DFT results

- wurtz-stannite MgCu2SiS4, under biaxial strain of +0.5% in the (001) plane: HSE06 atomic volume 19 Å3/atom [expt.: unstrained MgCu2SiS4 (Pmn21): volume = 18.83 Å³/atom (293 K, diffraction)]
- orthorhombic CrSi2 (space group Fddd), +1.12% [010]/[100] shear strain: mBJ theoretical minimum direct band gap 0.523 eV [expt.: unstrained CrSi2 (P6222): smallest direct gap = 0.67 eV (optical absorption)]